Computed values

At the DFT-HSE06 level, InAl₃P₃As in Pmm2 shows a calculated minimum direct energy gap of 2.241 eV.

According to HSE06@PBE, GeBi₃SbTe₇ in P3m1 (biaxially strained by -1.5% in the (0001) plane) has a calculated minimum direct energy gap of 0.673 eV.

According to GW (G0W0 from PBE), β-HGaO₂ in Pmn2₁ has a calculated minimum direct energy gap of 5.457 eV. In the lab, HGaO2 (α, orthorhombic, Pnma) shows an optical gap of 5.27 eV (direct allowed, sol-gel film on quartz annealed at 300 C, UV-VIS absorption).

At the GW (G0W0 from PBE) level, inverse perovskite LiSrH₃ in Pm3̄m shows a calculated minimum direct energy gap of 4.683 eV.

According to HSEsol, AlTaO4 in P-4m2 has a calculated minimum direct energy gap of 4.479 eV.

According to HSE06@PBE, Pb₂ZrSnO₆ in I4/m (pressurized to 16 GPa) has a calculated minimum direct energy gap of 3.362 eV.

According to HSE06@PBE, ordered Sn₀.₇₅Si₀.₂₅O₂ in R3̄ (biaxially strained by +0.8% in the (0001) plane) has a calculated minimum direct energy gap of 2.904 eV.

At the DFT-PBEsol level, Cd6S5Se in P3m1 shows a calculated minimum direct energy gap of 0.680 eV.

At the PBE0 level, BiSbTe₃ in Cc shows a calculated minimum direct energy gap of 1.570 eV.

At the PBE+D4 level, Al₂CS in R3m shows a calculated minimum direct energy gap of 1.828 eV.

According to HSE06@PBE, CuAu-ordered GaAlAs2 in P-4m2 has a calculated minimum direct energy gap of 2.016 eV.

At the DFT-PBE level, β-cristobalite SiO₂ in I4̄2d (biaxially strained by +1% in the (001) plane) shows a calculated minimum direct energy gap of 5.661 eV. Measurements on unstrained SiO2 (P42/mnm) find an optical gap of 8.75 eV (single crystal, 290 K, optical absorption threshold).

According to DFT-PBEsol, Pb₂HfTiO₆ in Fm3̄m (biaxially strained by +1.5% in the (001) plane) has a calculated minimum direct energy gap of 2.274 eV.

At the DFT-r2SCAN level, a sheet of WSTe shows a calculated minimum direct energy gap of 1.653 eV.

According to HSE06@PBE, Li₂TaNbO₆ in R3 has a calculated minimum direct energy gap of 6.075 eV.

At the DFT-PBE level, ordered Ga₀.₅Al₀.₅N in P3m1 (+1.5% uniaxial deformation along [0001], cell otherwise fixed) shows a calculated minimum direct energy gap of 2.388 eV.

At the HSE06@PBE level, Ga₃AsP₂O₁₂ in C2 (biaxially strained by -0.8% in the (001) plane) shows a calculated minimum direct energy gap of 5.939 eV.

According to DFT-PBE, LiPt₂S₃ in R3̄m has a calculated minimum direct energy gap of 0.826 eV.

According to GW (G0W0 from PBE), TiO₂ in P4₂/nmc has a calculated minimum direct energy gap of 3.951 eV. As measured, TiO2 (anatase, I41/amd) has a smallest direct gap of 3.5 eV.

At the GW (G0W0 from PBE) level, 4H-SnS₂ (biaxially strained by -1.6% in the (0001) plane) shows a calculated minimum direct energy gap of 2.255 eV. Measurements on unstrained SnS2 (CdI2 type, P-3m1) find a smallest direct gap of 2.88 eV (single crystal, forbidden direct transitions, optical absorption).

According to revTPSS, MgPbGe2N4 in Cm (at 4 GPa) has a calculated minimum direct energy gap of 1.328 eV.

At the HSE06@PBE level, In₂Ga₂SSe₃ in P3m1 (biaxially strained by -0.5% in the (0001) plane) shows a calculated minimum direct energy gap of 1.219 eV.

According to DFT-HSE06, cubic perovskite RbZnF₃ has a calculated minimum direct energy gap of 7.703 eV.

According to PBE0, PbCd₅S₂Se₄ in Cm has a calculated minimum direct energy gap of 2.874 eV.

According to DFT-HSE06, In₂GaAlSbAs₃ in Pmm2 (under uniaxial strain of +2% in the [010] direction) has a calculated minimum direct energy gap of 0.901 eV.

At the HSE06@PBE level, AgAlSSe in Cc (biaxially strained by +1.5% in the (010) plane) shows a calculated minimum direct energy gap of 2.463 eV.

At the DFT-HSE06 level, BVO₄ in I4̄ (pressurized to 6 GPa) shows a calculated minimum direct energy gap of 4.597 eV.

According to DFT-HSE06, Ti₃GeO₈ in Cmmm (biaxially strained by +2.4% in the (010) plane) has a calculated minimum direct energy gap of 2.876 eV.

At the DFT-r2SCAN level, GeC7 in P-43m shows a calculated minimum direct energy gap of 2.763 eV.

According to DFT-r2SCAN, HfSi₅N₈ in Pm (using the GeSi₅N₈ cell parameters) has a calculated minimum direct energy gap of 3.698 eV.

At the PBE+U level, NaLaO₂ in R3̄m shows a calculated minimum direct energy gap of 4.255 eV.

According to PBE+D3(BJ), ordered In₀.₂₅Ga₀.₇₅Se in P3m1 (biaxially strained by -1% in the (0001) plane) has a calculated minimum direct energy gap of 0.755 eV.